Calculated properties

| Crystal | Space group | Case | Functional | Remark | Result | expt. |
|---|---|---|---|---|---|---|
| W | Pm-3n | Zn substituting for W (12-fold site), 1 in 32 | DFT-HSE06 | - | density of electronic states g(E) within roughly 0.4 eV on either side of the Fermi level 0.327 states/eV per atom | - |
| Co6S8Sr | R-3 | - | DFT (LDA) | doubtful: the average over energy may be far from the value at the Fermi level itself, and can even change the other way | density of electronic states g(E) within roughly 0.4 eV on either side of the Fermi level 0.653 states/eV per atom | - |
| CdS3Sn2 | I4/mmm | - | DFT (LDA) | - | density of electronic states g(E) within roughly 0.4 eV on either side of the Fermi level 0.103 states/eV per atom | - |
| AlRu4Ti5(101) | P4/mmm | 12.0 Å thick film | DFT-r2SCAN | - | density of electronic states g(E) within roughly 0.2 eV on either side of the Fermi level 0.561 states/eV per atom | - |
| Au6In2Sn | C2/m | (100) surface, 8.7 Å film | DFT-HSE06 | - | calculated VBM–CBM gap 0.00 eV | - |
| SrCoRh4P2 | Immm | - | DFT-r2SCAN | - | nearest-neighbor distance averaged over Co atoms 2.138 Å | - |
| Hf6MnZn5 | Immm | neutral Hf vacancy (next to 6 Hf, 1 Mn and 7 Zn), 24-atom cell, from the pure elements | PET-OMat-S (machine-learned potential) | - | formation energy 1.78 eV | - |
| CCr2Pd2 | R-3m | - | MACE-MPA-0 (machine-learned potential) | - | mean atomic volume 12.1 Å^3/atom | - |
| Au3Mg5 | P63/mcm | Li at the Mg position (8-fold site), 1 in every 20 substituted | DFT-PBEsol | doubtful | density of electronic states g(E) within roughly 0.4 eV on either side of the Fermi level 0.313 states/eV per atom | - |
| MnP4Sc2Ti3Zr2 | Cmm2 | - | r2SCAN+rVV10 | doubtful: it includes the strain energy of another functional's geometry | formation enthalpy -1.14 eV/atom | - |
| Ba6Hg2In3Zn | Immm | - | DFT-HSE06 | - | calculated VBM–CBM gap 0.00 eV | - |
| FeNiCu2 | P4mm | (110) surface, 7.1 Å film | DFT-r2SCAN | - | mean nearest-neighbour distance 2.446 Å; film thickness (nucleus to nucleus) 5.341 Å; closest atom–atom distance 2.398 Å | - |
| AgC4NH3I | P-1 | - | DSH | - | calculated max. energy gap near EF 3.896 eV; calculated occupied-unoccupied gap 3.896 eV | optical gap 2.92 eV (powder, diffuse reflectance) |
| CuPY | I41md | - | DFT-PBEsol | without LO-TO splitting | maximum zone-center phonon frequency (no LO-TO splitting) 372 cm^-1 | - |
| HKPd(100) | Cmcm | 5.4 Å thick film | DFT-r2SCAN | - | valence band maximum below the vacuum level 2.70 eV | - |
| InNaO6Si2 | C2/c | Al at the Si position, 1 in every 8 substituted | DFT-PBEsol | - | net spin magnetisation per cell 0.995 μB; max. atomic spin moment ms 0.323 μB | - |
| Fe5Pd4Pt(101) | P4/mmm | 10.6 Å thick film | DFT-HSE06 | doubtful: the run may have ended in a false, metastable or unconverged electronic or spin state | net magnetic moment μ 1.83 μ_B/atom | - |
| D022 titanium trialuminide | - | Sb at the Ti position, 11.1% Sb doping | DFT-PBEsol | - | density of electronic states g(E) within roughly 0.4 eV on either side of the Fermi level 0.413 states/eV per atom | - |
| α-C2SiTi3 | - | Pd at the Si position, 1 in every 8 substituted | rev-vdW-DF2 | - | density of electronic states g(E) within roughly 0.4 eV on either side of the Fermi level 0.357 states/eV per atom | - |
| TiCoGe | Cmc21 | - | DFT-r2SCAN | - | cell length a 3.969 Å; b 6.875 Å; lattice parameter c 6.079 Å; ρ 7.184 g cm⁻³; mean nearest-neighbour distance 2.412 Å; average distance from Ti to its 14 nearest neighbors 2.807 Å | - |
| B4ReU(010) | Cmmm | 4.6 Å thick film | LDA+SOC | doubtful: it includes the strain energy of another functional's geometry | surface energy γ 3.28 J/m2 | - |
| CaSc4Zn5 | P4/mmm | - | PET-OMat-S (machine-learned potential) | - | C44 50.82 GPa; VRH Poisson's ratio 0.257; longitudinal wave velocity of the polycrystalline aggregate 4.930 km/s; polycrystalline transverse sound velocity 2.821 km/s; ΘD (elastic) 344.4 K | - |
| Ag3Pt(11-20) | R-3m | 8.4 Å thick film | DFT-PBEsol | - | E_vac − EF 4.43 eV | - |
| In5N2P2Sb(100) | I-4m2 | 3.9 Å thick film | HISS | doubtful: the gap is so narrow that the bands may be crossed or inverted | calculated Eg (direct) 0.051 eV | - |